1. Ni4Si7P in P-43m: r²SCAN formation enthalpy -0.29 eV/atom
2. Cd$_6$InO$_8$ (cadmium indium oxide) in Fm$\bar{3}$m, cubic: r²SCAN formation enthalpy -1.23 eV/atom
3. La$_{12}$OsMo$_{11}$N$_{36}$ (lanthanum osmium molybdenum nitride) in P1, triclinic: HSEsol formation enthalpy -0.93 eV/atom
4. BeLaBaO$_3$F in P$\bar{6}$m2, hexagonal: r2SCAN+rVV10 formation enthalpy -3.25 eV/atom
5. Hf$_3$GaYGdN$_3$ in C2/m, monoclinic: r²SCAN formation enthalpy -1.47 eV/atom
6. Al$_2$C$_3$N$_6$ in C2/m, monoclinic: r²SCAN formation enthalpy -0.51 eV/atom
7. CaNi10Zn19 in P4/m: r²SCAN formation enthalpy -0.17 eV/atom
8. AuAs2 in Pbcn: r²SCAN formation enthalpy -0.03 eV/atom
9. Zr$_5$CsO$_2$N$_4$ in P$\bar{3}$m1, trigonal: r²SCAN formation enthalpy -2.12 eV/atom
10. Ca$_2$SiB$_2$O$_7$ in P$\bar{4}$2$_1$m, tetragonal: r²SCAN formation enthalpy -3.08 eV/atom
11. OsAsP in Pmn2$_1$, orthorhombic: r2SCANh formation enthalpy -0.50 eV/atom
12. lutetium sulfide in C2/m, monoclinic: r2SCAN+D4 formation enthalpy -2.29 eV/atom
13. copper aluminate in P4$_1$22, tetragonal: r2SCAN+U formation enthalpy -2.61 eV/atom [measured: CuAl2O4 (Fd-3m): formation enthalpy -1824 kJ/mol (powder, DSC of the reaction with CO)]
14. lead metaantimonate in P$\bar{3}$1m, trigonal: r²SCAN formation enthalpy -1.54 eV/atom
15. Sc$_3$AsTe$_2$ in C2/m, monoclinic: r²SCAN formation enthalpy -1.44 eV/atom
16. NaLiSn$_3$O$_7$ (sodium lithium tin oxide) in P$\bar{1}$, triclinic: r2SCAN+rVV10 formation enthalpy -1.90 eV/atom
17. Hf$_{12}$Li$_{24}$AsN$_{23}$ in R3, rhombohedral: r²SCAN formation enthalpy -1.30 eV/atom
18. Ac2Al9 in Cmcm: r²SCAN formation enthalpy -0.30 eV/atom
19. KLa3NiPtTe3 in P-3m1: r2SCAN+rVV10 formation enthalpy -1.39 eV/atom
20. Al$_4$Si (aluminum silicide) in I4/m, tetragonal: r²SCAN formation enthalpy 0.12 eV/atom
21. SnBiSb$_2$ (tin bismuth antimonide) in R3m, rhombohedral: r2SCAN+rVV10 formation enthalpy 0.04 eV/atom
22. NiSc$_2$HfO$_6$ (nickel scandium hafnium oxide) in R3, rhombohedral: r2SCAN+U formation enthalpy -3.33 eV/atom
23. ordered Ga$_{0.25}$Al$_{0.75}$N in Cm, monoclinic: r²SCAN formation enthalpy -1.38 eV/atom
24. Pd8Zn4Al4H in P4mm, no spin: r²SCAN formation enthalpy -0.63 eV/atom
25. Al$_2$Cs$_3$H$_3$F$_6$ in P6$_3$/m, hexagonal: r2SCAN+rVV10 formation enthalpy -2.48 eV/atom
26. Pt3Sn4Se4 in P1: r2SCAN+rVV10 formation enthalpy -0.60 eV/atom
27. scandium(III) sulfide in P$\bar{1}$, triclinic: GGA-PBEsol formation enthalpy -1.95 eV/atom [measured: Sc2S3 (Fddd): formation enthalpy -1171.5 kJ/mol, or -2.4284 eV/atom (298 K)]
28. Be2GaPN4 in Pmn21: r²SCAN formation enthalpy -1.06 eV/atom
29. ordered Cd$_{0.25}$Zn$_{0.75}$BeSe$_2$ in Pm, monoclinic: r²SCAN formation enthalpy -0.85 eV/atom
30. lanthanum dysprosium oxide in Pnma, orthorhombic: GGA-PBEsol formation enthalpy -3.53 eV/atom
31. BiLiTeO$_6$ in P4$_2$nm, tetragonal: r2SCAN+rVV10 formation enthalpy -1.28 eV/atom
32. Sr$_2$Si$_3$O$_8$ in P2$_1$/c, monoclinic: r²SCAN formation enthalpy -3.19 eV/atom